First-principles data

- monoclinic Ta₅Rh (C2/m, monoclinic), Li in an interstitial position: r²SCAN binding energy of one added Li atom -3.15 eV, voltage for one added Li atom -3.15 V, volume that one added Li atom takes up 12.0 Å³, change of the cell's net moment with one Li atom added 0.00 μB
- orthorhombic Mo₂CoB₂ (Immm, orthorhombic), (1 1 2) surface: r²SCAN (remark: on (112), with the saddle 0.21 eV below the gas) barrier to splitting gaseous H2O in r2SCAN 0.00 eV
- zircon scandium vanadate: r2SCAN+rVV10 volume 11.6 Å³/atom [experiment: volume 11.72 Å³/atom (diffraction)]
- cubic ordered Mg₀.₇₅Cd₀.₂₅Se (P-43m, cubic): HSE calculated band gap 2.99 eV
- orthorhombic ordered Sc₀.₂₅Al₀.₇₅N (Amm2, orthorhombic): r²SCAN shear modulus 88 GPa, Young's modulus 229 GPa
- orthorhombic AlTaO₄ (aluminum tantalate) (Pbcn, orthorhombic): derived from HSE06, and from the study of self-trapping (r2SCAN, with the carrier's self-interaction removed), with any spin-orbit correction calculated band gap, with any spin-orbit shift, less the depth of the self-trapped electron's level 4.06 eV
- rhombohedral Y₃ScO₆ (R-3, rhombohedral): r²SCAN density 4.80 g/cm³, energy above competing phases -5 meV/atom, cohesive energy 7.22 eV/atom
- orthorhombic K₂RuONBr₅ (Pnma, orthorhombic): r2SCAN+rVV10 magnetic moment 0.00 μB/atom
- Ti2IrAl3 (P63/mmc), no spin: r²SCAN calculated band gap 0.00 eV
- orthorhombic MnFe₂Ge₃ (Cmmm, orthorhombic): r²SCAN largest atomic moment 2.50 μB, magnetisation 0.00 T, size of the spin polarisation at Fermi level 0.00 %, lead of parallel spins over the best other order -8 meV per magnetic atom
- hexagonal Mg₃Zn₁₁ (P-6m2, hexagonal): r²SCAN calculated band gap 0.00 eV
- triclinic Ca₇PtSn₁₆O₃₂ (P1, triclinic): HSE calculated band gap 2.89 eV